δ′-niobium nitride / OFR2 / calculated band gap: 0.00 eV; vs experiment: NbN (Fm-3m): band gap = 0 eV (a metal, no gap)
Ir1 Pd2 Te6(10-10) surface in P-31m, 12.3 Å film / DFT (LDA) / calculated band gap: 0.00 eV